Computed values

- MgAl2Se2S2 (R-3m): diffusion Monte Carlo on cohesion (with LDA's fixed nodes, against r2SCAN) DMC correction to the cohesive energy 0.02 eV atom⁻¹
- tavorite-type lithium vanadium fluorophosphate, element: Li: HSE06+D3 avg. E_bind per Li atom 4.07 eV, average voltage for full Li extraction 4.07 V, volume change upon lithium uptake relative to the lithium-free structure 7.6 %, calculated E_g (Li fully extracted) 2.87 eV
- monoclinic AlNi3LiO5 (No. 12): r2SCAN+U theoretical density 5.54 g/cc, decomposition energy (negative if stable) 25 meV per atom
- Mg2FeO5B ludwigite: r2SCAN+U magnetic moment per atom 0.0 μ_B/atom
- orthorhombic ZnRbCl3 (No. 36): r2SCAN+rVV10 B_0 15 GPa
- K2Ge(OH)6 (R-3): r2SCAN+rVV10 theoretical density 2.97 g/cc, decomposition energy (negative if stable) -26 meV per atom, atomization energy per atom 3.96 eV atom⁻¹
- trigonal AgSb4Se7 (No. 164): r2SCAN+rVV10 heat of formation -0.3 eV atom⁻¹
- Sc2V2C3 (C2/m): DFT-r2SCAN average volume per atom 12 Å3/atom
- monoclinic FeSbTe (No. 14), spin polarization neglected: DFT-r2SCAN calculated smallest valence-to-conduction band separation at the same k-point 0.56 eV
- cubic Si62BP (No. 215), spin polarization neglected: DFT-r2SCAN heat of formation 0.0 eV atom⁻¹
- monoclinic GaCa2GeN (No. 11), (001)-oriented surface: DFT-r2SCAN ionization potential (IP) 2.5 eV
- Zr2CuSi (P21/m): DFT-r2SCAN average volume per atom 18 Å3/atom
- orthorhombic Zr2S (No. 58), (100)-oriented surface: DFT-r2SCAN E_vac − E_F 4.0 eV
- monoclinic Y2P4O13 (No. 15): DFT-r2SCAN G 39 GPa, modulus of elasticity 96 GPa
- monoclinic VNiO4 (No. 15): DFT-HSE06 average volume per atom 11 Å3/atom
- tetragonal spinel copper chromite: spin-polarised G0W0 from HSE06 energy of the lowest unoccupied d state relative to the CBM (G0W0 on HSE06) 0.00 eV
- tetragonal AlIn4Ti5 (No. 123): DFT-PBEsol average volume per atom 18 Å3/atom
- alacránite (As8S9) (No. 13): HSE06+D3 calculated VBM–CBM gap 2.4 eV
- hexagonal ScBa3B9O18 (No. 176): DFT-r2SCAN magnetic moment per atom 0.0 μ_B/atom
- zircon-type scandium arsenate: the RPA on formation and cohesion (on r2SCAN's orbitals) atomisation energy per atom within the random phase approximation (RPA) 5.32 eV atom⁻¹
- monoclinic MgCu2SiTeSe3 (No. 8): DFT-HSE06 calculated smallest valence-to-conduction band separation at the same k-point 1.78 eV
- Fe5Ir (P-62m): DFT-r2SCAN site magnetic moment (max.) 2.99 Bohr magnetons, J_s 2.29 T, modulus of the electron spin polarization P(E_F) 53 %, lowest energy among non-FM spin configurations, referenced to FM 19 meV per magnetic atom
- InAs (indium arsenide): G0W0 from HSE06 with spin-orbit coupling E_inv (G0W0, negative for inverted bands) 0.39 eV, class margin from G₀W₀ quasiparticle energies 0.39 eV
- orthorhombic GaFeGe (No. 70): DFT-r2SCAN heat of formation 0.0 eV atom⁻¹
- ZnIn2SnP4 (I-4): r2SCAN+rVV10 heat of formation -0.3 eV atom⁻¹
- monoclinic Nb2HgO6 (No. 12): DFT-r2SCAN magnetic moment per atom 0.0 μ_B/atom
- CuPt-ordered GaInP2: r2SCAN+rVV10 average volume per atom 23 Å3/atom
- tetragonal Pd21Mn11 (No. 123), (101)-oriented surface: DFT-r2SCAN surface energy 1.7 J m⁻²
- chalcopyrite magnesium silicon nitride: DFT-r2SCAN B_0 188 GPa [experiment: MgSiN2 (Pna21): bulk modulus 184 GPa (powder)]
- tetragonal Ta2La3N6 (No. 139), (001)-oriented surface: DFT-r2SCAN surface energy 1.1 J m⁻²
- monoclinic TaSb2 (tantalum diantimonide) (No. 12): DFT-r2SCAN G 79 GPa, modulus of elasticity 190 GPa
- trigonal MnZnS2 (No. 156): r2SCAN+U magnetic moment per atom 0.0 μ_B/atom